Calculated properties

| Crystal | Symmetry | Case | Functional | Remark | Highest zone-center phonon [cm-1] | expt. |
|---|---|---|---|---|---|---|
| Ba4N2HBr | R-3m | - | PET-OMat-S (machine-learned potential) | without LO-TO splitting | 627 | - |
| TiRu3C | Pm-3m | - | MACE-MPA-0 (machine-learned potential) | without LO-TO splitting | 495 | - |
| Nb3Co2Al3 | P-62m | - | r2SCAN | without LO-TO splitting | 333 | - |
| CsSbTeO6 | P312 | - | PBEsol | without LO-TO splitting | 650 | - |
| CdI2-type SiS2 | P-3m1 | - | BEEF-vdW | without LO-TO splitting | 564 | SiS2 (bulk chain structure of edge-sharing tetrahedra, Ibam): highest zone-centre phonon = 630 cm⁻¹ (Raman) |
| Cu2ZnHfS4 | I-42m | - | HSE06 | without LO-TO splitting | 373 | - |
| Cu2InBSe4 | I-4 | - | PET-OMAD-S (machine-learned potential) | without LO-TO splitting | 519 | - |
| Mg2YBiO6 | R3 | - | PBEsol | without LO-TO splitting | 604 | - |
| AsO2 | Im-3m | - | LDA | without LO-TO splitting | 566 | - |
| WSCl4 | P-1 | at 1 GPa | rVV10 | without LO-TO splitting | 541 | - |
| SrIrCuZn | R3m | -0.5% uniaxial strain along [1-100] | PBEsol | without LO-TO splitting | 249 | - |
| Ti3Co | Immm | +4.5% shear strain between [100] and [001] | CHGNet 0.3.0 (machine-learned potential) | without LO-TO splitting | 211 | - |
| KSbTe2 | P4mm | - | BEEF-vdW | without LO-TO splitting | 198 | - |
| GaAl2N3 | Immm | -0.8% uniaxial strain along [010] | r2SCAN | without LO-TO splitting | 676 | - |
| LiNaAl2S4 | I-4 | - | r2SCAN | without LO-TO splitting | 446 | - |
| MgHgTe2 | P-4m2 | - | BLYP | without LO-TO splitting | 240 | - |